First-principles data

compound; symmetry; case; theory; remark; computed band gap [eV]; observed
BiBr6CsPb; P312; -; HISS; -; 4.2; -
CuNb2Sn; P4/mmm; -; HSE12s; -; 0.0; -
ruthenium tetracarbonyl; Ibam; -; DFT-HSE06; -; 3.0; -
Cu2Pt; Cmcm; -; DFT-r2SCAN; -; 0.0; -
ordered InTe0.5S0.5; Pmn2_1; -; DFT-PBEsol; doubtful: it relaxed to a cell whose proportions differ from the given one's by over 8%; 0.6; -
Fe5Ga2Ni; I4/mmm; (100) in-plane biaxial strain of -3%; DFT-PBEsol; -; 0.0; -
CoLaPdTi2; I4mm; -; DFT (LDA); -; 0.0; -
CoSiTi; P4/nmm; at 15 GPa; PBEsol+DMFT; -; 0.0; -
ordered Mg0.5Zn0.5Te; Pmn2_1; -; DFT-r2SCAN; -; 2.3; -
HfMoRuTa; P4mm; -; PBEsol+SOC; -; 0.0; -
GeS2Sr; Pm; -; ωB97X; -; 5.4; -
Cu5Ti; Cmmm; -; DFT-PBEsol; -; 0.0; -
LiAg4H5; I4/m; on the lattice of LiAg4F5; DFT-HSE06; doubtful: this method may have relaxed the cell to another structure than the given one; 1.2; -
calcium oxide; -; -; DFT-HSE06; -; 5.3; band gap 7.0 eV
KTaAs2; I-42d; +1.6% biaxial strain in the (001) plane; DFT-PBEsol; -; 0.7; -
Al6FeHfOs2Ti2; Imm2; -; HISS; -; 0.8; -
Ag3Ca6CuMg2; I4mm; -; AM05; -; 0.0; -
Ba2Pb2As2O; I4/mmm; on the lattice of Ba2Ca2As2O; DFT-r2SCAN; -; 0.0; -
AtO6RbSr2; R-3; -; DFT-HSE06; -; 3.1; -
germanium dioxide; P2_1/c; keeping the TiO2 lattice; GW (G0W0@PBE); -; 2.3; unstrained GeO2 (rutile, P42/mnm): band gap 4.68 eV (10 K, optical absorption)
Al2NiRh; Pmma; -; vdW-DF3-opt1; -; 0.0; -
AlGaN2; Cmmm; -; DFT-HSE06; -; 4.2; -
Cu3Ni; I4/mmm; -; r²SCAN-L; -; 0.0; Cu0.75Ni0.25 (alloy, Fm-3m): band gap 0 eV (metallic, no gap)
BNbSe; R-3m; -0.75% [1-100] uniaxial strain; HISS+SOC; -; 0.0; -
Ga4In2PSb5; P3m1; -2.4% biaxial strain in the (11-20) plane; DFT-r2SCAN; -; 0.0; -
Ga2Ge2Sr; P-3m1; -; WC; -; 0.0; -
LaOY3; P4/mmm; -; DFT-r2SCAN; -; 0.0; -
ordered Mg0.6Zn0.4Te; I-4m2; -; DFT-HSE06; -; 2.6; -
Ag2WS4; I-42m; +1% uniaxial strain along [100]; DFT-HSE06; -; 2.0; -
GeH2S; Cm; -; r²SCANh; -; 2.9; -
Al2NP; R3m; -; DFT-HSE06; -; 0.4; -
SrAuSi3; Fmm2; -; DFT (LDA); -; 0.0; SrAuSi3 (phase not stated): band gap 0 eV (a metal, no gap)